NbKSe3 (#160) was studied in DFT-PBEsol, where its volume equals 26.5 Å³/atom.
Within DFT-r2SCAN, ZnPb3Te4 (#65) is found to have a volume of 32.0 Å³/atom.
CdZn2Mg3S3Se3 (#157) (-1.2% uniaxial strain along [0001]) was studied in PET-OMAD-S (machine-learned potential), where its volume equals 23.3 Å³/atom.
Within MACE-MPA-0 (machine-learned potential), HfTaCN (R3m) is found to have a volume of 11.4 Å³/atom.
ordered Zn0.5Hg0.5Te (#123) was studied in DFT-r2SCAN (remark: doubtful), where its volume equals 26.1 Å³/atom.
PdNiCo10Fe2Mn2 (#139) (+2% biaxial strain in the (001) plane) was studied in DFT-PBEsol, where its volume equals 11.0 Å³/atom.
Within DFT-r2SCAN, ZrSiS (P4/nmm) is found to have a volume of 17.1 Å³/atom. Experimentally, it has a volume of 16.95 Å³/atom (diffraction).
stannite copper manganese tin sulfide (+0.75% biaxial strain in the (001) plane) was studied in MACE-MPA-0 (machine-learned potential), where its volume equals 20.7 Å³/atom.
Within DFT-PBEsol, ordered NaBr0.75Cl0.25 (#221) (+1% biaxial strain in the (001) plane) is found to have a volume of 25.3 Å³/atom.
Within optB88-vdW, PtTe2 (P-3m1) (remark: doubtful: it relaxed to a cell whose proportions differ from the given one's by over 8%) is found to have a volume of 26.6 Å³/atom. Experimentally, PtTe2 (P-3m1) has a volume of 24.43 Å³/atom (diffraction).
Within rVV10, ZrSSe (P3m1) is found to have a volume of 24.5 Å³/atom.
Within SevenNet-l3i5 (machine-learned potential), MgLi2Sn (Fm-3m) is found to have a volume of 18.6 Å³/atom.